## AgZr2 (space group I4/mmm)
r2SCAN meta-GGA results
ρ: 7.545 g/cm^3
mean nearest-neighbour (NN) spacing: 3.026 Å
lattice constant a: 3.255 Å
lattice constant c: 12.06 Å
average distance from the Ag site to its 12 nearest neighbors: 3.102 Å
experimental value: a = 3.253 Å (C11b)

## sodium metatantalate (space group #161)
DFT (PBEsol) results
remark: without LO-TO splitting
highest Γ-point phonon frequency: 943 1/cm

## thallium indium sulfide-III, (11$\bar{2}$0) biaxial strain, ε = -1%
DFT (PBEsol) results
lattice constant a: 3.806 Å
lattice constant c: 14.49 Å
ρ: 6.937 g/cm^3
mean nearest-neighbour (NN) spacing: 2.739 Å
shortest center-to-vertex distance in the In coordination polyhedron: 2.618 Å
longest center-to-vertex distance in the In coordination polyhedron: 2.641 Å
experimental value: unstrained TlInS2 (P63/mmc): a = 3.81, c = 14.91 Å (diffraction)

## Al$_2$InSc$_2$N$_5$ (space group #12)
mBJ results
calculated direct gap E$_g$,dir: 2.417 eV

## YLiCs$_2$F$_6$ (space group #225)
PBE0@PBE results
calculated bandgap energy: 10.95 eV

## MnCoSn4 (space group I422)
DFT (PBE) results
remark: not the ground state
volume per atom: 19.5 Å³ per atom

## GaAuHf (space group #187), (0001) biaxial strain, ε = +1.5%
PET-OMat-S (machine-learned potential) results
strain energy E$_s$: 2.882 meV per atom
mean in-plane stress σ$_∥$ (positive = tensile): 1.773 GPa

## Ni3Au2Cd3 (space group Pmmm)
r2SCAN meta-GGA results
volume per atom: 15.5 Å³ per atom

## GeSi$_2$O$_6$ (space group #21)
DFT (PBEsol) results
remark: doubtful
harmonic mean of the directional hole effective masses: 2.721 mₑ

## SiGe (space group #6), -0.8% axial strain in the [010] direction
HSE06@PBE results
calculated bandgap energy: 0.77 eV
experimental value: Si0.5Ge0.5 (alloy, amorphous): optical gap = 1.43 eV (film, hydrogenated a-Si,Ge:H, about 50 at.% Ge, magnetron sputtered, Tauc plot)

## VMoC$_2$ (space group #164)
DFT-LDA results
E$_{form}$: -0.14 eV per atom

## Zn$_2$CdMgTe$_4$ (space group #6)
DFT (PBE) results
volume per atom: 32.3 Å³ per atom